Calculated properties

rutile VO2 in P42/mnm by PBE → net magnetization 0.33 μB/atom
tetragonal Sr3Fe2O5Br2 in No. 139, +2.25% uniaxial strain along [001], other dimensions held by LDA → net magnetization 0.63 μB/atom
rhombohedral Ag3Cu2CoSn2 in No. 160 by PBEsol → net magnetization 0.16 μB/atom
FeCo2Ni3 in C2/m, at 20 GPa by WC → net magnetization 1.27 μB/atom
cubic TbAs in No. 225 by SCAN → net magnetization 3.00 μB/atom
tetragonal Sr2HfMnO6 in No. 123, at 15 GPa by PBEsol (remark: not the ground state) → net magnetization 0.30 μB/atom
Mn2BO4 in P21/c by r2SCAN → net magnetization 1.29 μB/atom
Be12V in I4/mmm, +1% biaxial strain in the (001) plane by LDA (VWN) → net magnetization 0.02 μB/atom
L12 FePt3 in Pm-3m by LDA (remark: not the ground state) → net magnetization 1.04 μB/atom; vs experiment: FePt3 (disordered fcc, Fm-3m): saturation moment per atom = 1 μB (disordered by cold working, low temperature)
L12 VPd3 by AM05 (remark: not the ground state) → net magnetization 0.32 μB/atom
HfWTi2O8 in C222, +2% biaxial strain in the (001) plane by PBEsol → net magnetization 0.13 μB/atom
monoclinic Na3LiFeO3 in No. 9 by r2SCAN → net magnetization 0.00 μB/atom
Mn2FeTe3 in R-3c, -3% biaxial strain in the (0001) plane by PBEsol → net magnetization 1.16 μB/atom
tetragonal La2NiO4 in No. 139, at 2 GPa by PBEsol → net magnetization 0.16 μB/atom
TiTaO4 in Pnc2 by HSE06 → net magnetization 0.17 μB/atom
CoPd in R-3m, -1.5% uniaxial strain along [0001] by PBEsol → net magnetization 1.08 μB/atom; vs experiment: unstrained CoPd (alloy, Fm-3m): saturation moment per atom = 1.165 μB (magnetic induction)
monoclinic V3Mn3Sn2 in No. 6, -2% uniaxial strain along [010] by LDA → net magnetization 0.32 μB/atom
orthorhombic CoCu in No. 25, +0.75% biaxial strain in the (001) plane by PBEsol → net magnetization 0.79 μB/atom
cubic FeNi2Cd3 in No. 227 by PBE → net magnetization 0.59 μB/atom
orthorhombic CrNbS4 in No. 65, spins ferromagnetic by PBEsol → net magnetization 0.41 μB/atom
cubic BeFe5O8 in No. 216 by PBE+U → net magnetization 1.00 μB/atom
BiCrO3 in P4mm, at 6 GPa by LDA → net magnetization 0.59 μB/atom; vs experiment: BiCrO3 (C2/c) at ambient pressure: saturation moment per atom = 0.01 μB (in a saturating field, approximate weak net moment of antiferromagnet, below 120 K)
RuCo2Cu in Cm, -3% biaxial strain in the (100) plane by LDA → net magnetization 0.65 μB/atom
cubic Zr3VN4 in No. 221, +1% biaxial strain in the (001) plane by PBE → net magnetization 0.00 μB/atom
hexagonal YNi5 in No. 191 by AM05 → net magnetization 0.23 μB/atom
Fe3Co10Pt in P3m1 by r2SCAN → net magnetization 1.83 μB/atom
Cr2FeF9 in Cmcm by PBE+U → net magnetization 0.00 μB/atom
V4Pb4O13 in P1 by PBE+U → net magnetization 0.00 μB/atom
trigonal Co2NCl in No. 156 by PBEsol → net magnetization 0.32 μB/atom
orthorhombic FeCoB2 in No. 38 by WC → net magnetization 0.20 μB/atom
MgCrAs in Pnma by PBE → net magnetization 0.00 μB/atom
TmFe2In in Fm-3m by PBEsol → net magnetization 1.40 μB/atom